DFT results

[HISS+SOC] AcZnPO (space group #166): computed widest gap near the Fermi level = 2.097 eV, computed gap between filled and empty levels = 2.097 eV
[HSE06] MgY2ZrO6 (space group P21/c): computed widest gap near the Fermi level = 6.127 eV, computed gap between filled and empty levels = 6.127 eV
[DD-r2SCANH] HgAl2Po4 (space group #82), Te_{Po} defect, 1 out of 20: computed widest gap near the Fermi level = 1.055 eV, computed gap between filled and empty levels = 1.055 eV
[DD-PBE0] PbCdSeTe (space group R3m), S substituting for Te, 1 in 7: computed widest gap near the Fermi level = 1.843 eV, computed gap between filled and empty levels = 1.843 eV
[HSE06] AgAlO2 (space group Pna21), Ga substituting for Ag, 25% Ga: computed widest gap near the Fermi level = 1.926 eV, computed gap between filled and empty levels = 1.926 eV; vs measured: undoped AgAlO2 (Pna21): band gap 2.83 eV
[GW (G0W0@PBE)] cesium strontium fluoride (CsSrF3) (space group #167): computed widest gap near the Fermi level = 9.568 eV, computed gap between filled and empty levels = 9.568 eV
[HSE06] gallium(III) phosphide (GaP), Pt_{Ga} defect, 1 out of 27 (remark: doubtful: the k-mesh, or the interpolation on it, may be too coarse): computed widest gap near the Fermi level = 0.811 eV, net spin moment of the cell = 3 μB, largest spin moment on one atom = 0.810 μB; vs measured: undoped GaP (F-43m): band gap 2.35 eV
[r2SCAN+D3(BJ)-ATM] lutetium orthovanadate (LuVO4) (space group #63), Ti_{V} defect, 1 out of 6: computed widest gap near the Fermi level = 3.384 eV, computed gap between filled and empty levels = 0.000 eV; vs measured: undoped LuVO4 (I41/amd): band gap 3.79 eV (normal-incidence reflectance maximum)
[r2SCAN+D4] In7GaSe7S (space group #6), neutral v_{In} defect (site 5 of 7), supercell size: 32 atoms: computed widest gap near the Fermi level = 0.721 eV, computed gap between filled and empty levels = 0.000 eV
[HSE06] Ag2CdGeTe4 (space group I-4), neutral Ge-on-Cd antisite, 32-atom cell (remark: doubtful): computed widest gap near the Fermi level = 0.533 eV
[HSE06] Cd2Zn4STe5 (space group #1): computed widest gap near the Fermi level = 1.815 eV, computed gap between filled and empty levels = 1.815 eV
[B1WC] Li2HfTeO6 (space group #146): computed widest gap near the Fermi level = 4.936 eV, computed gap between filled and empty levels = 4.936 eV; vs measured: band gap 3.98 eV (powder)
[HSE06] Pb6SeTe5 (space group Pmmm), P substituting for Te (site 3 of 3), 1 in 10: computed widest gap near the Fermi level = 0.902 eV, computed gap between filled and empty levels = 0.000 eV
[HSE06] ScSbO4 (space group C2/c): computed widest gap near the Fermi level = 4.510 eV, computed gap between filled and empty levels = 4.510 eV
[HSE06] beta′-molybdenum(VI) oxide (space group #14), Cd_{Mo} defect (4-fold site), 1 out of 8 (remark: doubtful): computed widest gap near the Fermi level = 0.773 eV; vs measured: undoped MoO3 (α, orthorhombic, Pnma): optical gap 3.1 eV (powder, 298 K, approximate, UV-Vis diffuse reflectance)
[HSE06] PbCd3SSe3 (space group #25), Cu_{Pb} defect, 1 out of 4: computed widest gap near the Fermi level = 1.267 eV, computed gap between filled and empty levels = 0.000 eV
[r²SCAN] cadmium(II) iodide (CdI2), Te_{I} defect in a sheet, 1 out of 24: computed widest gap near the Fermi level = 2.473 eV, computed gap between filled and empty levels = 0.000 eV
[DD-r2SCANH] Cs3MnCl5 (space group #140), neutral v_{Cl} defect (next to 6 Cs), supercell size: 36 atoms: computed widest gap near the Fermi level = 5.951 eV, computed gap between filled and empty levels = 1.326 eV, net spin moment of the cell = 19 μB, largest spin moment on one atom = 4.538 μB
[M06-SX] rhombohedral strontium uranate: computed widest gap near the Fermi level = 4.202 eV, computed gap between filled and empty levels = 4.202 eV
[GW (G0W0@PBE)] GeC (space group P63/mmc): computed widest gap near the Fermi level = 0.284 eV, computed gap between filled and empty levels = 0.284 eV
[HSE06] langasite Ba3Fe3Si2TaO14, neutral Fe_{i} defect, supercell size: 46 atoms (remark: not the ground state; doubtful: the result may owe much to the strain of another method's geometry): computed widest gap near the Fermi level = 1.201 eV, computed gap between filled and empty levels = 1.201 eV
[HSE06] Nb4Pt5Sn5 (space group P1): computed widest gap near the Fermi level = 1.298 eV, computed gap between filled and empty levels = 1.298 eV
[HSE06] CdZnTe2 (space group C2), In substituting for Cd (site 2 of 3), 1 in 9: computed widest gap near the Fermi level = 1.344 eV, computed gap between filled and empty levels = 0.000 eV
[WC] rhombohedral Ba2BiTaO6: computed widest gap near the Fermi level = 2.538 eV, computed gap between filled and empty levels = 2.538 eV; vs measured: Ba2BiTaO6 (R-3): band gap 3.2 eV (film, 40 nm, optical absorption)
[PBEsol+U] Ag2CuPSe4 (space group #82), Ge_{P} defect, 1 out of 5: computed widest gap near the Fermi level = 0.270 eV, computed gap between filled and empty levels = 0.000 eV
[LDA] In2Al4As5Sb (space group P3m1): computed widest gap near the Fermi level = 0.300 eV, computed gap between filled and empty levels = 0.300 eV
[HSE06] strontium orthostannate (Sr2SnO4) (space group #138), P_{O} defect (site 2 of 3), 1 out of 16: computed widest gap near the Fermi level = 1.430 eV, computed gap between filled and empty levels = 0.172 eV, net spin moment of the cell = 1 μB, largest spin moment on one atom = 0.486 μB; vs measured: undoped Sr2SnO4 (Cmce): optical gap 4.6 eV (roughly, at an unstated temperature, by optical absorption)
[HSE03] stannite copper zinc tin sulfide, O_{S} defect, 1 out of 16: computed widest gap near the Fermi level = 0.866 eV, computed gap between filled and empty levels = 0.866 eV
[HSE06] fergusonite lutetium tantalate (space group #15), As_{Ta} defect, 1 out of 4: computed widest gap near the Fermi level = 5.995 eV, computed gap between filled and empty levels = 5.995 eV
[PBEsol] Pt3TeS4Se, freestanding sheet: computed widest gap near the Fermi level = 1.449 eV, computed gap between filled and empty levels = 1.449 eV
[HISS] K2N2O5 (space group #1), Se_{O} defect (site 2 of 5), 1 out of 20: computed widest gap near the Fermi level = 3.756 eV, computed gap between filled and empty levels = 3.756 eV
[HSE06+D3(BJ)] silver tricyanomethanide (AgC4N3) (space group #46), B_{C} defect (site 3 of 3), 1 out of 32 (remark: doubtful: the cell isn't fully relaxed): computed widest gap near the Fermi level = 3.729 eV, computed gap between filled and empty levels = 0.984 eV, net spin moment of the cell = 1 μB, largest spin moment on one atom = 0.232 μB